Crystal  Space group  System  Functional  Remark  Volume [Å³/atom]  measured
rhombohedral Nb2O11W2  R-3m  -  rVV10  -  15.9  -
AlNO4  P21  -  HISS+SOC  -  11.1  -
Zn2GaAl3O8  R-3m  +1.2% biaxial strain in the (0001) plane  r2SCAN+D4  -  9.7  -
cubic MoV3  Fm-3m  -  GGA-PBEsol  -  13.5  -
NbRuPt2  P4/mmm  -  HSE06  -  14.9  -
rhombohedral Al3Ga2P2Sb3  R3m  under an applied pressure of 1.5 GPa  r2SCAN-L  -  24.8  -
Cd2HgMgSSe3  Pm  -  HSE06  -  27.5  -
monoclinic Br2CdClNa  P2_1/m  -  r²SCAN  -  28.1  -
triclinic AsCl3FRb  P1  -4.5% isotropic strain within the (001) plane  SevenNet-l3i5 (machine-learned potential)  doubtful: it relaxed to a cell whose proportions differ from the given one's by over 8%  30.0  -
LiLaCoCu  C2  -  PET-OMat-S (machine-learned potential)  -  19.0  -
tetragonal Al4As2InN3  I-4m2  -  LDA  -  14.8  -
cubic AlCu2Pt  F-43m  -  MS-PBEl  -  13.0  -
rhombohedral LiSTeY  R-3m  -  r²SCAN  -  25.1  -
tetragonal AuBaSiZn2  I4mm  -  HSE06  -  21.8  -
tetragonal LiSnY2  P4/mmm  -  GGA-PBEsol  -  24.7  -
rhombohedral Cd6HgTe7  R3m  -  r²SCAN  -  35.3  -
tetragonal KP2Pt2  I4/mmm  -  BEEF-vdW  -  22.6  -
cubic AuLa2  Fm-3m  -  SevenNet-0 (machine-learned potential)  -  33.9  -
tetragonal Cu2NiPt  P4/mmm  -  r2SCAN+rVV10  -  12.1  -
rhombohedral magnesium selenide (MgSe)  R3m  -  vdW-DF-C09  -  26.5  -
orthorhombic AgCl3Na2  Immm  -1% isotropic strain within the (001) plane  HSE06  -  22.1  -
trigonal Hg3MgS4  P3m1  -  GGA-PBEsol  -  24.7  -
Be2Mg3Se5  R3m  -  r²SCAN  -  22.5  -
Na3WO3F3  R3  -1.2% uniaxial strain along [0001]  r²SCAN  -  13.1  -
CsK3Au2Bi2  Pm  -  r²SCAN  -  37.9  -
TaV5  P-3m1  -  r²SCAN  -  14.1  -
SrMgO2  P4/nmm  -  GGA-PBEsol  -  13.6  -
hexagonal dinickel boride (Ni2B)  P-62m  -  N12  -  8.7  Ni2B (I4/mcm): volume 8.82 Å³/atom (diffraction)
rhombohedral Al4InN2Sb3  R3m  -  SOGGA11  -  21.8  -
Hf2Cl4IBr3  P1  -  rVV10  -  31.1  -
cubic Co6NbTa  Fm-3m  +3% isotropic strain within the (110) plane  vdW-DF-cx  -  12.1  -
trigonal C4SiTaTi2  P3m1  under an applied pressure of 4.5 GPa  r²SCAN  -  12.3  -